Computed values

crystal	symmetry	experiment	theory	cell volume per atom [Å³/atom]
ZrTiSe4	C2	ZrTiSe4 (P2/m): volume = 23.13 Å³/atom (diffraction)	rVV10	24.3